DFT results

Zr5Pb3P (P63/mcm)
functional: r2SCAN
volume: 22 Å³/atom

sodium dihydrogen phosphide (#15)
functional: r2SCAN
volume: 15 Å³/atom

Mn3V3Si2 (#155)
functional: r2SCAN
volume: 12 Å³/atom

VNbLi2S4 (#187)
functional: r2SCAN
volume: 15 Å³/atom

NiLaPN (#129)
functional: r2SCAN
volume: 15 Å³/atom

InAu2AsSe4 (#1)
functional: r2SCAN+rVV10
volume: 25 Å³/atom

Ir3B2 (#74)
functional: r2SCAN
volume: 12 Å³/atom

Tc2VSe4 (#1)
functional: r2SCAN
volume: 21 Å³/atom

elpasolite LuNaK2F6
functional: r2SCAN
volume: 16 Å³/atom

V5Ta5Ge6 (#38)
functional: r2SCAN
volume: 15 Å³/atom

Al5Pt2Mg (#71)
functional: r2SCAN
volume: 17 Å³/atom

LaCoGa (Pnma)
functional: r2SCAN
volume: 20 Å³/atom

Fe9Hf2La (#166)
functional: r2SCAN
volume: 15 Å³/atom

Cu2BaSiSe4 (#23)
functional: r2SCAN+rVV10
volume: 25 Å³/atom

Ta2CrTe2Se4 (#7)
functional: r2SCAN+rVV10
volume: 24 Å³/atom

Ca2MgF6 (P42/mnm)
functional: r2SCAN
volume: 14 Å³/atom

AlFe2Hf2 (#71)
functional: r2SCAN
volume: 16 Å³/atom

C12H8O10P2W2 (#2)
functional: r2SCAN+rVV10
volume: 14 Å³/atom
lab value: volume 13.95 Å³/atom (103 K, diffraction)

Rb3TaH8 (C2/c)
functional: r2SCAN
volume: 16 Å³/atom

AgTe2F9 (#2)
functional: r2SCAN
volume: 15 Å³/atom

Au6KRb5 (#71)
functional: r2SCAN
volume: 34 Å³/atom

PtNi5 (#123)
functional: r2SCAN
volume: 11 Å³/atom

Lu5Re2O12 (C2/m)
functional: r2SCAN
volume: 12 Å³/atom

La3CaP4 (#221)
functional: r2SCAN+rVV10
volume: 27 Å³/atom

Ti3Co2Zn (P4/mmm)
functional: r2SCAN
volume: 14 Å³/atom

Ru5FeSc6 (#71)
functional: r2SCAN
volume: 16 Å³/atom

Zn8VZr3 (#160)
functional: r2SCAN
volume: 16 Å³/atom

ScLiCsBr5 (#15)
functional: r2SCAN+rVV10
volume: 33 Å³/atom

Pt2InTe3 (P-3m1)
functional: r2SCAN+rVV10
volume: 25 Å³/atom

SnCuGeTe3 (#11)
functional: r2SCAN+rVV10
volume: 27 Å³/atom

KNa2LiRh2O6 (C2/m)
functional: r2SCAN
volume: 11 Å³/atom

PuLiCsBr6 (#163)
functional: r2SCAN+rVV10
volume: 39 Å³/atom